GFN1-xTB (tight binding) run on tetradymite-type Bi2Te2Se (R-3m) finished: volume = 28.5 Å³/atom
r²SCAN run on Sc4NiPt3Cu4Sn4 (#215), +1% (001) biaxial strain finished: volume = 16.7 Å³/atom
r²SCAN run on V3Te2Se2 (#12), FM ordering (remark: doubtful: it relaxed to a cell whose proportions differ from the given one's by over 8%) finished: volume = 22.4 Å³/atom
SevenNet-0 (machine-learned potential) run on Mo15Co (#221) finished: volume = 15.6 Å³/atom
HSE06+D3(BJ) run on C9H3F2NO2S (C2/c) finished: volume = 12.0 Å³/atom
PBEsol run on Sc3C2 (#166), under 15 GPa finished: volume = 14.0 Å³/atom
r²SCAN run on Ba2CuNi3P8 (#115) finished: volume = 17.8 Å³/atom
r²SCAN+D3(BJ) run on AuO2F (#20) finished: volume = 13.6 Å³/atom
PBEsol run on MnNi10 (#12) finished: volume = 10.5 Å³/atom
r²SCAN run on KLaRu2O6 (#12) finished: volume = 17.2 Å³/atom
MACE-MPA-0 (machine-learned potential) run on RhSn2 (#70) finished: volume = 20.4 Å³/atom; vs expt.: RhSn2 (I4/mcm): volume = 19.37 Å³/atom (diffraction)
HSE12 run on MgCdCu3Sn (#186) finished: volume = 16.6 Å³/atom
LAK run on Sr2Ti2O5 (#123) finished: volume = 13.4 Å³/atom
PBEsol run on YSc2In2N5 (#160), [0001] axis strained uniaxially by +2.25% finished: volume = 12.5 Å³/atom
r²SCAN run on La2Pd4Pt2Si (#12) finished: volume = 18.8 Å³/atom
rVV10 run on C7H4Br2Se (#11) finished: volume = 14.2 Å³/atom
HSE06+D3(BJ) run on In3Te4 (R-3m) finished: volume = 29.0 Å³/atom
HISS run on LaCr2SiGeC (#99) (remark: doubtful) finished: volume = 15.8 Å³/atom
r²SCAN run on Y2Re2CSi2 (C2/m), at 6 GPa finished: volume = 16.5 Å³/atom
r²SCAN run on SiS2 (silicon disulfide) (#5) finished: volume = 27.7 Å³/atom; vs expt.: SiS2 (I-42d): volume = 21.34 Å³/atom (diffraction)
MEAM (force field) run on MnFe5Ni2 (I4/mmm) finished: volume = 11.7 Å³/atom
MACE-MPA-0 (machine-learned potential) run on Ba3Bi2O7 (#139) finished: volume = 18.4 Å³/atom
r²SCAN run on Al4SiC4 (#186), [0001] axis strained uniaxially by +2% finished: volume = 11.4 Å³/atom; vs expt.: unstrained Al4SiC4 (P63mc): volume = 11.20 Å³/atom (298 K, diffraction)
vdW-DF-cx run on Sr2TeI2 (#166) finished: volume = 40.2 Å³/atom
r²SCAN+rVV10 run on TaWMo2Se8 (P-6m2), +3% biaxial strain in the (0001) plane finished: volume = 22.1 Å³/atom
PBEsol run on MgRhCo2C (#123), +2.25% (001) biaxial strain finished: volume = 11.6 Å³/atom
PBEsol run on Cr (chromium metal) (#194) finished: volume = 11.4 Å³/atom; vs expt.: Cr (Im-3m): volume = 11.99 Å³/atom (diffraction)
PBEsol run on InAlBSb3 (#8), 57% unlike-species pairs, Cm ordering finished: volume = 26.6 Å³/atom
PET-MAD-S 1.6 (machine-learned potential) run on HfZrNb2Ga2 (#107) finished: volume = 18.8 Å³/atom
PET-OMat-S+D3(BJ) (machine-learned potential) run on La2O3 (lanthana) (#62), +0.5% (100) biaxial strain finished: volume = 15.7 Å³/atom; vs expt.: unstrained La2O3 (Ia-3): volume = 18.62 Å³/atom (diffraction)
r²SCAN+D3(BJ) run on C7H5N3S6 (P-1) finished: volume = 13.6 Å³/atom
PBEsol run on Sc4BiSe3 (I4/mmm) finished: volume = 21.4 Å³/atom